PbTiO3 (P4mm): calculated and measured properties

### Debye temperature
| source | value | notes |
|---|---|---|
| lab | 337 K | polycrystal, calorimetric, specific heat |
| DFT (PBEsol) | 347.5 K | calculated |

### C33
| source | value | notes |
|---|---|---|
| lab | 70 GPa | single crystal, Brillouin scattering |
| lab | 105 GPa | single crystal, Brillouin scattering |
| lab | 60 GPa | single crystal, Brillouin scattering |
| lab | 66 GPa | tetragonal |
| DFT (PBEsol) | 54.92 GPa | calculated |

### Static dielectric constant
| source | value | notes |
|---|---|---|
| lab | 203 | eps33, constant stress, poled |
| DFT (LDA) | 143.6 | calculated |